DFT results

When orthorhombic NbP<sub>2</sub>Se<sub>7</sub> (Pbam, #55) is calculated with r2SCAN+rVV10, the atomic volume is 25.4 Å^3/atom. We ran DFT-r2SCAN on cubic perovskite CaCoH<sub>3</sub> and found that its modulus of rigidity is 69 GPa and its tensile modulus is 166 GPa. When cubic KLaRuH<sub>6</sub> (F-43m, #216) is calculated with DFT-HSE06, the computed bandgap is 3.42 eV. We ran DFT-r2SCAN on orthorhombic ordered In<sub>0.5</sub>Al<sub>1.5</sub>O<sub>3</sub> (Pbcn, #60) and found that its atomic volume is 10.2 Å^3/atom. We ran PET-MAD, harmonic, on a structure that the potential relaxed and DFT didn't on tetragonal Ta<sub>4</sub>Si<sub>3</sub> (I4/mcm, #140) and found that its frequency of the softest zone-centre optic mode with a machine-learning interatomic potential (negative when imaginary) is 38 cm-1, its MLIP highest zone-center phonon frequency without the non-analytical correction is 514 cm-1, its lowest cell-doubling zone-boundary phonon frequency (MLIP, imaginary modes shown as negative) is 19 cm-1, its imaginary soft-mode frequency from an ML potential (most negative value, 0 if none) is 0 cm-1, its highest phonon wavenumber calculated with a machine-learning force field is 514 cm-1 and its mean phonon frequency ⟨ω⟩ (MLIP) is 221 cm-1. We ran PBEsol+DMFT at 600 K with a fixed double counting, paramagnetic on tetragonal Fe<sub>2</sub>NiPdAl<sub>4</sub> (P4/mmm, #123) (double counting: fixed, bands: pbesol, kelvin: 600) and found that its gap in the paramagnetic DMFT spectral function is 0.0 eV, its m*/m<sub>DFT</sub> from DMFT is 2.23, its DMFT electronic specific heat coefficient per formula unit is 30.2 mJ/(mol K²), its DMFT long-time local moment along one axis in the paramagnetic state, maximum over sites is 0.99 Bohr magnetons and its largest equal-time local moment ⟨m_z²⟩^(1/2) from dynamical mean-field theory (DMFT) is 1.89 Bohr magnetons. We ran DFT-r2SCAN on monoclinic K<sub>4</sub>FeTe<sub>3</sub> (Cc, #9) and found that its computed minimum direct band gap is 1.71 eV. When MnAl3 (P42/mnm) is calculated with DFT-r2SCAN, the highest magnetic moment on any atom is 1.95 Bohr magnetons, the magnetization is 0.00 T, the absolute value of the spin polarization at E<sub>F</sub> is 0.00 % and the energy gain of the FM state over the most stable alternative spin configuration is -39 meV per magnetic atom. When trigonal Co<sub>3</sub>Au (P-3, #147) is calculated with DFT-r2SCAN, the ΔH<sub>f</sub> is 0.05 eV atom⁻¹. We ran r2SCAN+DMFT at 600 K, paramagnetic on orthorhombic V<sub>3</sub>(BO<sub>3</sub>)<sub>2</sub> (Pnnm, #58) (double counting: following, bands: r2scan, kelvin: 600) and found that its computed energy gap of the paramagnetic state from dynamical mean-field theory is 3.6 eV, its DMFT long-time local moment along one axis in the paramagnetic state, maximum over sites is 2.95 Bohr magnetons and its largest equal-time local moment ⟨m_z²⟩^(1/2) from dynamical mean-field theory (DMFT) is 3.01 Bohr magnetons. We ran DFT-r2SCAN on triclinic Mg<sub>2</sub>TiNbO<sub>5</sub>N (P-1, #2) and found that its ΔH<sub>f</sub> is -2.77 eV atom⁻¹. When Te2SO7 (Pmn21) is measured, the volume is 14.33 Å³/atom (diffraction). When orthorhombic Te<sub>2</sub>SO<sub>7</sub> (Pmn2<sub>1</sub>, #31) is calculated with the learned potential PET-MAD, at its own relaxed structure and not DFT's, the mean atomic volume of the MLFF-optimized structure is 14.78 Å^3/atom, the MLIP formation energy (MLIP-relaxed structures) is -1.196 eV atom⁻¹ and the MLIP energy above competing phases (MLIP-relaxed structures) is -50 meV/atom. We ran r2SCAN+rVV10 on monoclinic ordered Cs<sub>1.75</sub>K<sub>0.25</sub>TlMnBr<sub>3</sub>Cl<sub>3</sub> (Cm, #8) and found that its ΔH<sub>f</sub> is -1.61 eV atom⁻¹. When tetragonal Na<sub>2</sub>BaSiO<sub>4</sub> (I-42m, #121) is calculated with diffusion Monte Carlo on cohesion (with LDA's fixed nodes), the diffusion Monte Carlo cohesive energy is 5.20 eV atom⁻¹. When hexagonal VNi<sub>3</sub>P<sub>3</sub> (P6<sub>3</sub>/mcm, #193) is calculated with r2SCAN+rVV10, the net magnetization is 0.00 μ_B/atom. We ran DFT-r2SCAN on orthorhombic Ba<sub>2</sub>OsC<sub>2</sub> (Pnma, #62) and found that its net magnetization is 0.00 μ_B/atom.